hexagonal WMoTe4 (P-6m2) by optB88-vdW (remark: without LO-TO splitting) → highest-frequency Γ mode without LO–TO splitting 271 cm-1
B2 MgTl by r2SCAN → DOS within ~0.2 eV of E_F 0.341 states/eV per atom, mean Fermi velocity ⟨v_F⟩ 14.54 10⁵ m/s
CaMn2SbBi (P3m1), -1.6% uniaxial strain along [11-20] by PBEsol (remark: doubtful) → DOS within ~0.2 eV of E_F 0.350 states/eV per atom
ThSbTe (P4/nmm), +2% biaxial strain in the (100) plane by SevenNet-0 (machine-learned potential) → strain energy 4.691 meV atom⁻¹, mean in-plane stress (negative in compression) 1.300 GPa
hexagonal GaN (P-6m2) by rev-vdW-DF2 → G_VRH 43.59 GPa, Young's modulus (Voigt–Reuss–Hill average) 112.2 GPa, stiffness matrix element C11 397.8 GPa, stiffness matrix element C12 210.5 GPa, stiffness matrix element C13 19.20 GPa; vs measured: GaN (P63mc): shear modulus = 123 GPa (isotropic average of measured elastic constants), Young's modulus = 323 GPa (single crystal, 298 K)
orthorhombic Nb7MoN8 (Pmm2), (010) plane strained biaxially by -1.6% by PET-OMat-S (machine-learned potential) → strain energy 11.84 meV atom⁻¹, mean in-plane stress (negative in compression) -11.09 GPa
hexagonal La2O3, +2% [0001] uniaxial strain, lateral dimensions fixed by PBE+D3(BJ) (remark: doubtful) → directionally averaged hole effective mass (harmonic mean) 2.101 m₀
fluorite-type Al2Cu (Fm-3m), (001) plane strained biaxially by -1.5% by PBEsol → calculated density 4.221 g/cc, average nearest-neighbor distance ⟨d_NN⟩ 2.467 Å, minimum first-shell distance around Al 2.467 Å, maximum distance from Al to its first-shell neighbors 2.467 Å, perpendicular strain ε_⊥ along the (001) normal 1.345 %; vs measured: unstrained Al2Cu (θ, tetragonal, I4/mcm): density = 4.34 g/cm³
trigonal AlYO3 (P3m1), at 10 gigapascals by PBEsol → cell volume per atom 10.8 A^3/atom; vs measured: AlYO3 (P63/mmc) at ambient pressure: volume = 12.34 Å³/atom (diffraction)
WCr3O8 (Pm) by optB88-vdW → DOS within ~0.4 eV of E_F 0.333 states/eV per atom, degree of spin polarisation around E_F 76.03 %, largest on-site spin moment 2.564 μ_B
trigonal TiSiC2 (P3m1), uniaxial [0001] strain of -0.5% by HSE06 → calculated direct gap E_g,dir 1.676 eV
orthorhombic TiGeO4 (Cmmm) by rigid-ion Morse (force field) → cell volume per atom 9.9 A^3/atom